Q: What does r2SCAN give for wurtzite-stannite Li₂CdGeS₄?
A: The D_calc is 3.18 g/cm3, the energy above the convex hull of competing phases is -11 meV per atom and the cohesive energy per atom is 3.49 eV atom⁻¹.

Q: What does r²SCAN+U give for perovskite YCrO₃ (remark: without scattering by spins)?
A: The κ_ph,a (300 K, r2SCAN+U BTE) is 9.61 W/m·K, the κ_lat,b (300 K, BTE, r²SCAN+U) is 9.52 W/m·K, the c-axis lattice thermal conductivity at 300 K from the Boltzmann transport equation with r2SCAN+U is 9.69 W/m·K, the r2SCAN+U Boltzmann-transport lattice thermal conductivity κ_l along the highest-κ direction at 300 K is 9.69 W/m·K and the average lattice thermal conductivity of the isotopically pure crystal at 300 K (BTE, r2SCAN+U) is 9.64 W/m·K.

Q: What does PBE0 give for Sc₂MoO₆ in P4₂/mnm?
A: The calculated band gap is 3.91 eV.

Q: What does PBEsol give for Zr₂InC MAX phase?
A: The phonon contribution to the resistivity at T = 300 K along the best-conducting axis is 10.51 μΩ-cm, the ratio of the largest to the smallest principal resistivity is 5.20, the electron-phonon resistivity at 77 K in the Ziman approximation is 1.92 μΩ-cm, the phonon-limited temperature coefficient of resistivity α (300 K) is 0.393 % per K, the electron momentum relaxation time at 300 K (Drude model) is 24.3 fs and the plasma frequency (PBEsol) is 3.74 eV.

Q: What does strained cells' levels (r²SCAN, without spin-orbit coupling) give for SiSe in Cmc2₁?
A: The DP constant for holes is 1.6 eV.

Q: What does r2SCAN give for wakefieldite (YVO₄)?
A: The static dielectric constant ε_0 is 11.2.
Measurements on it find a static permittivity of 9.9 (polycrystal, microwave dielectric measurement).

Task: estimate the TASK result for Al₅Sb₃Te₃ in Pmm2.
Answer: calculated E_g,dir^TASK − E_g,fund^TASK 0.00 eV

Q: What does r2SCAN give for hexagonal MgB₂?
A: The line resistivity at 8 nm linewidth and 300 K (square cross-section, r2SCAN) is 17.6 μΩ-cm.

Q: What does AMSET without the carriers' screening of phonons (r²SCAN's bands fitted to HSE06's, with spin-orbit coupling) give for BiGaSe₃ in P2₁/m?
A: The μ_n at 600 K from AMSET is 14 cm2/V·s, the peak n-type thermoelectric power factor S²σ at 600 K from AMSET is 4.9 μW/(cm K²), the Seebeck coefficient calculated with AMSET at 600 K and an electron concentration of 10¹⁹ cm⁻³ is -350 μV K⁻¹, the peak dimensionless figure of merit for electron carriers at 600 K with an assumed phonon thermal conductivity κ_ph is 0.26, the μ_e (AMSET, 600 K, second-best axis) is 12 cm2/V·s and the electron POP scattering rate at 600 K (undoped crystal) is 219.8 per ps.

Task: estimate the r²SCAN+U result for Fe₄O₅ in I4/m.
Answer: D_calc 5.45 g/cm3 and energy above the convex hull of competing phases 103 meV per atom

Task: estimate the r2SCAN result for Sn₅SbTe₄(1 1 2) surface in I4/mmm.
Answer: workfunction 4.32 eV

Task: estimate the r2SCAN result for pyrochlore Bi₂Sn₂O₇(1 1 1) surface in Fd3̄m (remark: may be polar).
Answer: γ_surf 1.31 J m⁻²

Task: estimate the HSE06+D3 result for ScInS₃ in Cmc2₁ (remark: with a line 91% as strong at 273 cm⁻¹).
Answer: HSE06 frequency of the most intense IR mode 283 1/cm

Task: estimate the r2SCAN result for MgCd₂Se₃ in Imm2.
Answer: bulk modulus 51 GPa

Q: What does r2SCAN give for Pr₂Pd₃Ge₅ in Ibam?
A: The ρ_ph(300 K) along the best-conducting direction (r2SCAN) is 37.58 μΩ-cm.

Task: estimate the r2SCAN result for Mn₃Fe₂Si₃ in P6₃/mcm.
Answer: atomic volume 12.2 Å^3/atom